According to r²SCAN, Cs2Au2SeS5 (space group C2) has an atomic volume of 31 Å³ per atom.

At the GGA-PBEsol level, Ti5Cu4Al (space group P4/mmm) (on the lattice of Ti5Ru4Al) shows a transverse acoustic velocity vT in polycrystalline form of 2.463 km/s and an elastic-constant Debye temperature TD of 340.0 K.

According to r²SCAN, MoAlO2 (space group R-3m) (at 4 GPa) has a density of states within about 0.2 eV of the Fermi energy of 0.250 states/eV per atom and a mean magnitude of the group velocity on the Fermi surface of 6.784 10⁵ m/s.

According to HSE, CsTlTcFCl5 (space group P4mm) (remark: doubtful: the run may have ended in a false, metastable or unconverged electronic or spin state) has a calculated band gap of 0.0 eV.

According to TPSS, Cd2WNbN4 (space group P-6m2) has an atomic volume of 12 Å³ per atom.

According to r²SCAN, Hf6AlGaN (space group P3m1) (on the lattice of Hf6InGaN) has a density of states within about 0.2 eV of the Fermi energy of 0.817 states/eV per atom.

At the HISS+SOC level, NiPtSi2 (space group Pmn2_1) shows a calculated band gap of 0.0 eV.

According to PBEsol+D3(BJ), CeGa (space group Cmcm) has an atomic volume of 23 Å³ per atom.

According to v2-sregTM, CrPt2Al (space group P4/mmm) has a magnetization M of 0.0 μ_B/atom.

In the lab, In2Ge2O7 (C2/m) shows a band gap of 4.43 eV. At the HSE level, In2Ge2O7 (space group Fd-3m) shows a calculated minimum direct band gap of 3.194 eV.

According to PBE0-1/3+SOC, C2HI5 (space group Pnma) (at 1.5 GPa) has a calculated band gap of 3.3 eV.

According to SevenNet-l3i5 (machine-learned potential), Ta3Ni4 (space group I4/mmm) (+0.8% biaxial strain in the (110) plane) has an energy difference ΔE with respect to the unstrained lattice of 1.774 meV per atom and a ⟨σ∥⟩ (tension positive) of 2.559 GPa.

At the GGA-PBEsol level, CoNi5 (space group P-62m) shows a magnetization M of 0.8 μ_B/atom.

According to HSE, HfZr2TiN4 (space group Pmmm) has a calculated band gap of 0.0 eV.

At the PET-OMAD-S (machine-learned potential) level, CuBiO2 (space group P2_1/m) (-1.5% biaxial strain in the (001) plane) shows an atomic volume of 16 Å³ per atom.

At the GGA-PBEsol level, Cu2Ni2TeO6 (space group C2/m) shows a density of states within about 0.4 eV of the Fermi energy of 0.280 states/eV per atom, a spin polarization ratio near the Fermi energy of 21.88 % and a maximum site-projected spin moment of 1.461 μB.

At the WC level, L12 Fe3Ga (space group Pm-3m) (-1.5% uniaxial strain along [111]) shows a magnetization M of 1.7 μ_B/atom.

According to HSE, Nb2MoAl (space group P4/mmm) (remark: doubtful: it includes the strain energy of another functional's geometry) has a total energy with respect to the Fm-3m-ordered phase of -74.62 meV per atom.

At the GGA-PBEsol level, La10Ag8LiZn (space group I4/mmm) shows an enthalpy of formation of -0.2 eV per atom.

According to HLE17, Al4Se4TeS (space group Pmm2) (+3% biaxial strain in the (100) plane, other dimensions held) has a calculated band gap of 2.5 eV.

At the BEEF-vdW level, Sc3TaCo4 (space group P4/mmm) shows a density of states within about 0.2 eV of the Fermi energy of 0.895 states/eV per atom.

At the r²SCAN level, U2OsC2 (space group I4/mmm) (+3.6% biaxial strain in the (001) plane) (remark: doubtful) shows a frequency of the lowest Γ-point optical mode (negative values denote imaginary frequencies) of 78.42 1/cm.

In the lab, Se (P3221) shows a volume of 27.26 Å³/atom (diffraction). According to rev-vdW-DF2, t-Se (remark: doubtful: it relaxed to a cell whose proportions differ from the given one's by over 8%) has an atomic volume of 25 Å³ per atom.

At the PET-OMAD-S (machine-learned potential) level, Cu2InSeS2 (space group Cc) shows a bulk modulus B0 of 74 GPa.